Calculated properties

Boltzmann equation in PBEsol run on zinc blende MgTe, temperature: 300 finished: average phonon thermal conductivity at 300 K from Boltzmann transport with the PBEsol functional = 10.73 W/m·K, lattice thermal conductivity along the least conductive direction at 300 K (BTE, PBEsol) = 10.73 W/m·K, PBEsol-BTE phonon thermal conductivity anisotropy factor (maximum/minimum) at T = 300 K = 1.00, average phonon linewidth-to-frequency ratio at 300 K from the Boltzmann transport equation with PBEsol = 1.20 %, ratio of off-diagonal to total phonon thermal conductivity at 300 K in a PBEsol BTE calculation = 1.00 %
Boltzmann equation in PBEsol run on AlCuSeTe in Cc, temperature: 300 finished: average phonon thermal conductivity at 300 K from Boltzmann transport with the PBEsol functional = 7.38 W/m·K, lattice thermal conductivity along the least conductive direction at 300 K (BTE, PBEsol) = 6.95 W/m·K, PBEsol-BTE phonon thermal conductivity anisotropy factor (maximum/minimum) at T = 300 K = 1.13, average phonon linewidth-to-frequency ratio at 300 K from the Boltzmann transport equation with PBEsol = 1.41 %, ratio of off-diagonal to total phonon thermal conductivity at 300 K in a PBEsol BTE calculation = 1.21 %
Boltzmann equation in PBEsol run on epsilon-FeSi in P213, temperature: 300 finished: average phonon thermal conductivity at 300 K from Boltzmann transport with the PBEsol functional = 23.44 W/m·K, lattice thermal conductivity along the least conductive direction at 300 K (BTE, PBEsol) = 23.44 W/m·K, PBEsol-BTE phonon thermal conductivity anisotropy factor (maximum/minimum) at T = 300 K = 1.00, average phonon linewidth-to-frequency ratio at 300 K from the Boltzmann transport equation with PBEsol = 0.45 %, ratio of off-diagonal to total phonon thermal conductivity at 300 K in a PBEsol BTE calculation = 0.58 % [experiment: thermal conductivity 10 W/(m K) (298 K)]
Boltzmann equation in PBEsol run on defect chalcopyrite ZnGa2S4 in I-4, temperature: 300 finished: average phonon thermal conductivity at 300 K from Boltzmann transport with the PBEsol functional = 13.12 W/m·K, lattice thermal conductivity along the least conductive direction at 300 K (BTE, PBEsol) = 11.87 W/m·K, PBEsol-BTE phonon thermal conductivity anisotropy factor (maximum/minimum) at T = 300 K = 1.31, average phonon linewidth-to-frequency ratio at 300 K from the Boltzmann transport equation with PBEsol = 0.90 %, ratio of off-diagonal to total phonon thermal conductivity at 300 K in a PBEsol BTE calculation = 1.00 %
Boltzmann equation in PBEsol run on LaO12Sc4Y3 in Pm, temperature: 300 finished: average phonon thermal conductivity at 300 K from Boltzmann transport with the PBEsol functional = 2.68 W/m·K, lattice thermal conductivity along the least conductive direction at 300 K (BTE, PBEsol) = 2.47 W/m·K, PBEsol-BTE phonon thermal conductivity anisotropy factor (maximum/minimum) at T = 300 K = 1.16, average phonon linewidth-to-frequency ratio at 300 K from the Boltzmann transport equation with PBEsol = 4.07 %, ratio of off-diagonal to total phonon thermal conductivity at 300 K in a PBEsol BTE calculation = 23.57 %
Boltzmann equation in PBEsol run on cotunnite HfO2 in Pnma, temperature: 300 finished: average phonon thermal conductivity at 300 K from Boltzmann transport with the PBEsol functional = 7.98 W/m·K, lattice thermal conductivity along the least conductive direction at 300 K (BTE, PBEsol) = 6.57 W/m·K, PBEsol-BTE phonon thermal conductivity anisotropy factor (maximum/minimum) at T = 300 K = 1.35, average phonon linewidth-to-frequency ratio at 300 K from the Boltzmann transport equation with PBEsol = 2.00 %, ratio of off-diagonal to total phonon thermal conductivity at 300 K in a PBEsol BTE calculation = 5.00 % [experiment: HfO2 (phase not stated): thermal conductivity 1.14 W/(m K) (298 to 698 K)]
Boltzmann equation in PBEsol run on Cr3Mg2S8Y in R-3m, temperature: 300 (remark: without scattering by spins) finished: average phonon thermal conductivity at 300 K from Boltzmann transport with the PBEsol functional = 8.45 W/m·K, lattice thermal conductivity along the least conductive direction at 300 K (BTE, PBEsol) = 8.20 W/m·K, PBEsol-BTE phonon thermal conductivity anisotropy factor (maximum/minimum) at T = 300 K = 1.09
Boltzmann equation in PBEsol run on kesterite Ag2SnTe4Zn, temperature: 300 (remark: without scattering by electrons) finished: average phonon thermal conductivity at 300 K from Boltzmann transport with the PBEsol functional = 2.23 W/m·K, lattice thermal conductivity along the least conductive direction at 300 K (BTE, PBEsol) = 2.23 W/m·K, PBEsol-BTE phonon thermal conductivity anisotropy factor (maximum/minimum) at T = 300 K = 1.00
Boltzmann equation in PBEsol run on Bi2Al4O9 in Pbam, temperature: 300 finished: average phonon thermal conductivity at 300 K from Boltzmann transport with the PBEsol functional = 5.79 W/m·K, lattice thermal conductivity along the least conductive direction at 300 K (BTE, PBEsol) = 4.54 W/m·K, PBEsol-BTE phonon thermal conductivity anisotropy factor (maximum/minimum) at T = 300 K = 1.47, average phonon linewidth-to-frequency ratio at 300 K from the Boltzmann transport equation with PBEsol = 1.55 %, ratio of off-diagonal to total phonon thermal conductivity at 300 K in a PBEsol BTE calculation = 8.60 %
Boltzmann equation in PBEsol run on S2SeTb2 in Immm, temperature: 300 finished: average phonon thermal conductivity at 300 K from Boltzmann transport with the PBEsol functional = 5.42 W/m·K, lattice thermal conductivity along the least conductive direction at 300 K (BTE, PBEsol) = 3.29 W/m·K, PBEsol-BTE phonon thermal conductivity anisotropy factor (maximum/minimum) at T = 300 K = 2.02, average phonon linewidth-to-frequency ratio at 300 K from the Boltzmann transport equation with PBEsol = 2.29 %, ratio of off-diagonal to total phonon thermal conductivity at 300 K in a PBEsol BTE calculation = 1.46 %
Boltzmann equation in PBEsol run on kesterite Ag2ZnGeS4 in I-4, temperature: 300 finished: average phonon thermal conductivity at 300 K from Boltzmann transport with the PBEsol functional = 1.00 W/m·K, lattice thermal conductivity along the least conductive direction at 300 K (BTE, PBEsol) = 0.89 W/m·K, PBEsol-BTE phonon thermal conductivity anisotropy factor (maximum/minimum) at T = 300 K = 1.18, average phonon linewidth-to-frequency ratio at 300 K from the Boltzmann transport equation with PBEsol = 3.21 %, ratio of off-diagonal to total phonon thermal conductivity at 300 K in a PBEsol BTE calculation = 10.59 %
Boltzmann equation in PBEsol run on AlCuHg2Te4 in I-4, temperature: 300, grain: 20 (remark: without scattering by electrons) finished: average phonon thermal conductivity at 300 K from Boltzmann transport with the PBEsol functional = 1.68 W/m·K, lattice thermal conductivity along the least conductive direction at 300 K (BTE, PBEsol) = 1.64 W/m·K, PBEsol-BTE phonon thermal conductivity anisotropy factor (maximum/minimum) at T = 300 K = 1.06, directionally averaged κ_L at 300 K for 20 nm grains from the PBEsol phonon BTE = 0.494 W/m·K
Boltzmann equation in PBEsol run on Ba2S4Sn in P21/c, temperature: 300 finished: average phonon thermal conductivity at 300 K from Boltzmann transport with the PBEsol functional = 0.545 W/m·K, lattice thermal conductivity along the least conductive direction at 300 K (BTE, PBEsol) = 0.48 W/m·K, PBEsol-BTE phonon thermal conductivity anisotropy factor (maximum/minimum) at T = 300 K = 1.29, average phonon linewidth-to-frequency ratio at 300 K from the Boltzmann transport equation with PBEsol = 5.08 %, ratio of off-diagonal to total phonon thermal conductivity at 300 K in a PBEsol BTE calculation = 35.00 %
Boltzmann equation in PBEsol run on AgInSeTe in I212121, temperature: 300 (remark: without scattering by electrons) finished: average phonon thermal conductivity at 300 K from Boltzmann transport with the PBEsol functional = 1.36 W/m·K, lattice thermal conductivity along the least conductive direction at 300 K (BTE, PBEsol) = 1.33 W/m·K, PBEsol-BTE phonon thermal conductivity anisotropy factor (maximum/minimum) at T = 300 K = 1.04
Boltzmann equation in PBEsol run on Al2OV3 in P4132, temperature: 300 (remark: without scattering by electrons; metallic, and in good metals electrons carry most of the heat; the lattice part leaves out scattering by electrons, so may be too high) finished: average phonon thermal conductivity at 300 K from Boltzmann transport with the PBEsol functional = 4.25 W/m·K, lattice thermal conductivity along the least conductive direction at 300 K (BTE, PBEsol) = 4.25 W/m·K, PBEsol-BTE phonon thermal conductivity anisotropy factor (maximum/minimum) at T = 300 K = 1.00
Boltzmann equation in PBEsol run on chalcopyrite CuGaS2, temperature: 300 finished: average phonon thermal conductivity at 300 K from Boltzmann transport with the PBEsol functional = 14.81 W/m·K, lattice thermal conductivity along the least conductive direction at 300 K (BTE, PBEsol) = 14.45 W/m·K, PBEsol-BTE phonon thermal conductivity anisotropy factor (maximum/minimum) at T = 300 K = 1.07, average phonon linewidth-to-frequency ratio at 300 K from the Boltzmann transport equation with PBEsol = 1.88 %, ratio of off-diagonal to total phonon thermal conductivity at 300 K in a PBEsol BTE calculation = 1.14 % [experiment: thermal conductivity 9.3 W/(m K) (295 K)]
Boltzmann equation in PBEsol run on Pd2Se3Tl in P-3m1, temperature: 300 (remark: without scattering by electrons) finished: average phonon thermal conductivity at 300 K from Boltzmann transport with the PBEsol functional = 1.54 W/m·K, lattice thermal conductivity along the least conductive direction at 300 K (BTE, PBEsol) = 0.70 W/m·K, PBEsol-BTE phonon thermal conductivity anisotropy factor (maximum/minimum) at T = 300 K = 2.79
Boltzmann equation in PBEsol run on tetragonal MgO6Sr2W, temperature: 300 finished: average phonon thermal conductivity at 300 K from Boltzmann transport with the PBEsol functional = 2.01 W/m·K, lattice thermal conductivity along the least conductive direction at 300 K (BTE, PBEsol) = 1.91 W/m·K, PBEsol-BTE phonon thermal conductivity anisotropy factor (maximum/minimum) at T = 300 K = 1.16, average phonon linewidth-to-frequency ratio at 300 K from the Boltzmann transport equation with PBEsol = 5.05 %, ratio of off-diagonal to total phonon thermal conductivity at 300 K in a PBEsol BTE calculation = 22.84 %
Boltzmann equation in PBEsol run on Ca2ZnSe2S in Cmc21, temperature: 300 finished: average phonon thermal conductivity at 300 K from Boltzmann transport with the PBEsol functional = 2.19 W/m·K, lattice thermal conductivity along the least conductive direction at 300 K (BTE, PBEsol) = 1.73 W/m·K, PBEsol-BTE phonon thermal conductivity anisotropy factor (maximum/minimum) at T = 300 K = 1.52, average phonon linewidth-to-frequency ratio at 300 K from the Boltzmann transport equation with PBEsol = 3.11 %, ratio of off-diagonal to total phonon thermal conductivity at 300 K in a PBEsol BTE calculation = 10.03 %
Boltzmann equation in PBEsol run on sulvanite Cu3NbTe4 in P-43m, temperature: 300 finished: average phonon thermal conductivity at 300 K from Boltzmann transport with the PBEsol functional = 5.53 W/m·K, lattice thermal conductivity along the least conductive direction at 300 K (BTE, PBEsol) = 5.53 W/m·K, PBEsol-BTE phonon thermal conductivity anisotropy factor (maximum/minimum) at T = 300 K = 1.00, average phonon linewidth-to-frequency ratio at 300 K from the Boltzmann transport equation with PBEsol = 0.91 %, ratio of off-diagonal to total phonon thermal conductivity at 300 K in a PBEsol BTE calculation = 1.02 %
Boltzmann equation in PBEsol run on CdN2W in P63/mmc, temperature: 300, grain: 50 (remark: without scattering by electrons; metallic, and in good metals electrons carry most of the heat; the lattice part leaves out scattering by electrons, so may be too high) finished: average phonon thermal conductivity at 300 K from Boltzmann transport with the PBEsol functional = 51.13 W/m·K, lattice thermal conductivity along the least conductive direction at 300 K (BTE, PBEsol) = 24.38 W/m·K, PBEsol-BTE phonon thermal conductivity anisotropy factor (maximum/minimum) at T = 300 K = 2.65, directionally averaged κ_L at 300 K for 50 nm grains from the PBEsol phonon BTE = 20.05 W/m·K
Boltzmann equation in PBEsol run on Ag2BeSiTe4 in I-4, temperature: 300 finished: average phonon thermal conductivity at 300 K from Boltzmann transport with the PBEsol functional = 2.16 W/m·K, lattice thermal conductivity along the least conductive direction at 300 K (BTE, PBEsol) = 1.90 W/m·K, PBEsol-BTE phonon thermal conductivity anisotropy factor (maximum/minimum) at T = 300 K = 1.21, average phonon linewidth-to-frequency ratio at 300 K from the Boltzmann transport equation with PBEsol = 2.02 %, ratio of off-diagonal to total phonon thermal conductivity at 300 K in a PBEsol BTE calculation = 3.40 %
Boltzmann equation in PBEsol run on CdBe2Te3 in Cc, temperature: 300 finished: average phonon thermal conductivity at 300 K from Boltzmann transport with the PBEsol functional = 8.05 W/m·K, lattice thermal conductivity along the least conductive direction at 300 K (BTE, PBEsol) = 7.50 W/m·K, PBEsol-BTE phonon thermal conductivity anisotropy factor (maximum/minimum) at T = 300 K = 1.17, average phonon linewidth-to-frequency ratio at 300 K from the Boltzmann transport equation with PBEsol = 0.68 %, ratio of off-diagonal to total phonon thermal conductivity at 300 K in a PBEsol BTE calculation = 0.94 %
Boltzmann equation in PBEsol run on As3OSr3Ta in Pnma, temperature: 300 finished: average phonon thermal conductivity at 300 K from Boltzmann transport with the PBEsol functional = 3.09 W/m·K, lattice thermal conductivity along the least conductive direction at 300 K (BTE, PBEsol) = 1.70 W/m·K, PBEsol-BTE phonon thermal conductivity anisotropy factor (maximum/minimum) at T = 300 K = 2.31, average phonon linewidth-to-frequency ratio at 300 K from the Boltzmann transport equation with PBEsol = 1.40 %, ratio of off-diagonal to total phonon thermal conductivity at 300 K in a PBEsol BTE calculation = 5.05 %